With DFT (PBEsol), we obtain for orthorhombic platinum nickel silicide PtNi3Si4 (Cmc21) (+1.6% uniaxial deformation along [010]) a mean density of states in a window of roughly ±0.4 eV centred on E_F of 0.313 states/eV per atom.
With PET-OMAD-S (machine-learned potential), we obtain for tetragonal Cu2CdSiSe4 (I-4) an elastic tensor component C44 of 33.52 GPa.
Calculations on HfTiC2 (P4/mmm) with DFT (PBEsol) yield an enthalpy of formation of -0.91 eV atom⁻¹.
Calculations on rhombohedral lanthanum iron aluminum oxide La2FeAlO6 (R-3) (-1% biaxial strain parallel to (0001)) with DFT (PBEsol) yield a cell length a of 5.310 Å, a cell length c of 13.09 Å, a crystallographic density D_x of 7.116 g/cm3, a mean nearest-neighbour (NN) spacing of 1.999 Å, a shortest La–X distance (X in the first shell) of 2.470 Å and a maximum first-shell bond length around lanthanum of 2.470 Å.
Calculations on orthorhombic Ge2N2O (Cmc21) (ε_biax = +3% in the (001) plane, all other strains zero) with DFT-LDA yield a strain energy E_s of 15.10 meV per atom and a mean in-plane stress σ_∥ (positive = tensile) of 6.224 GPa.
Calculations on orthorhombic barium strontium titanium oxide Ba2SrTi3O9 (Cmmm) with revPBE (remark: doubtful: it includes the strain energy of another functional's geometry) yield an enthalpy of formation of -2.87 eV atom⁻¹.
With DFT (PBE), we obtain for orthorhombic hafnium niobium silicide HfNbSi2 (Cmmm) (remark: doubtful) an average Fermi velocity of 4.729 10⁵ m/s.
With DFT (PBE), we obtain for GaAl2As3 (P3m1) (+2.4% biaxial strain in the (0001) plane, other dimensions held) a strain energy E_s of 13.12 meV per atom and a mean in-plane stress σ_∥ (positive = tensile) of 3.521 GPa.
Calculations on CoAgNi (P3m1) (-0.75% uniaxial strain along [0001]) with DFT (PBEsol) (remark: doubtful) yield a cell length a of 2.630 Å, a cell length c of 6.329 Å, a crystallographic density D_x of 9.880 g/cm3, a mean nearest-neighbour (NN) spacing of 2.464 Å, a shortest Ag–X distance (X in the first shell) of 2.630 Å and a maximum first-shell bond length around silver of 2.724 Å.
Calculations on rhombohedral sodium tantalum niobium oxide Na2TaNbO6 (R3) with DFT (PBE) yield a cell volume per atom of 12.3 Å³ per atom.
Calculations on monoclinic Sn2Ge2SeS2Te (Pm) (ordered Pm structure with 22% unlike-atom pairs) with DFT (PBEsol) yield a cell volume per atom of 24.1 Å³ per atom.
With DFT-LDA, we obtain for orthorhombic lead tin oxide PbSnO3 (Amm2) (+2.25% biaxial strain parallel to (010)) a cell volume per atom of 13.7 Å³ per atom. When unstrained PbSnO3 (Fd-3m) is measured, the volume is 15.39 Å³/atom (diffraction).